First-principles data

NaAsS2 in R-3m; PET-OMat-S (machine-learned potential); volume per atom 20.6 A^3/atom [measured: NaAsS2 (P21/c): volume 23.00 Å³/atom (diffraction)]
MoNi2 intermetallic in Cmcm; MACE-MPA-0 (machine-learned potential); wavenumber of the lowest-lying optical phonon at the Brillouin zone centre (negative if imaginary) 99.61 1/cm
CdLaSn intermetallic in P6_3/mmc; PBEsol; volume per atom 26.7 A^3/atom
Mg2LiGaS4 (magnesium lithium gallium sulfide) in I-42m; PBEsol; θ_D from the mean sound velocity 335.8 K
trititanium aluminide (Ti3Al) in Fmmm; PBEsol; volume per atom 16.2 A^3/atom [measured: Ti3Al (P63/mmc): volume 16.72 Å³/atom (300 K, diffraction)]
MgZnO2 (magnesium zinc oxide) in R3m, -1.5% strain applied along the [11-20] axis; HSE06; computed minimum vertical band gap 3.359 eV [measured: MgZnO2 (alloy, P63mc): band gap 4.5 eV (film)]
Ir3Pd3Ge2Si in P-6; PET-OMAD-S (machine-learned potential); bulk modulus 209 GPa
Cd2Fe3Si in R-3m, +0.8% biaxial strain in the (0001) plane; mBEEF; volume per atom 14.7 A^3/atom
CsGeSbI6 in P312, cell parameters taken from TlGeSbI6; PBEsol; computed minimum vertical band gap 1.984 eV
CdInAsS in R3m, -0.75% strain applied along the [0001] axis; r²SCAN; computed band-gap energy 0.56 eV
CrMoIr8 in P4/m; r²SCAN; density ρ 19.74 g/cm³; nearest-neighbor distance averaged over all atoms 2.699 angstrom; lattice parameter a 6.064 angstrom; lattice constant c 3.856 angstrom; average distance from the Ir site to its 12 nearest neighbors 2.718 angstrom
α-Ti in P63/mmc, +3% shear strain between [11-20] and [1-100]; GFN1-xTB (tight binding); strain energy 3.191 meV per atom; tangential stress 1.856 GPa
gadolinium tantalate (GdTaO4) in P2/c, -2% isotropic strain within the (001) plane; PBEsol+SOC; computed band-gap energy 3.33 eV
germanium monoxide (GeO) in Fm-3m; LDA; volume per atom 12.6 A^3/atom
FeGaSi in F-43m, on the lattice of FeGaGe; HSE06 (remark: doubtful: the cells may be in different spin or electronic states, so their differences needn't come from the stated change); density of states within about 0.2 eV of the Fermi energy 0.294 states/eV per atom
MgZn3O4 (magnesium zinc oxide) in P-4m2; MACE-MPA-0 (machine-learned potential); formation energy per atom -1.86 eV atom⁻¹
SnZr2S3Se3 in P3m1; vdW-DF3-opt2; harmonic mean of the directional hole effective masses 0.320 m_0
Si5C in P-6m2, -2% strain applied along the [1-100] axis; PBEsol (remark: without LO-TO splitting); ω_max(Γ) 717 1/cm
SrMgBr2 (strontium magnesium bromide) in R-3m; r²SCAN; volume per atom 48.8 A^3/atom
AuNi2Sn in P4/mmm; PBEsol; density of states within about 0.2 eV of the Fermi energy 0.596 states/eV per atom; average v_F 3.714 10⁵ m/s; G_H 48.62 GPa; Young's modulus E in the Hill approximation 133.4 GPa; single-crystal elastic constant C11 257.3 GPa; single-crystal elastic constant C12 106.3 GPa
Si3GeSn2 in P3m1; GFN1-xTB (tight binding); bulk modulus 67 GPa
SrSnSeO6 in P312; r²SCAN (remark: without LO-TO splitting); ω_max(Γ) 681 1/cm
VF2Cl2 in P2/c, at 4.5 gigapascals; HSE12; largest atomic spin magnetic moment 0.890 Bohr magnetons
La2Te2S in R-3m; HSE06+D3(BJ) (remark: without LO-TO splitting); ω_max(Γ) 219 1/cm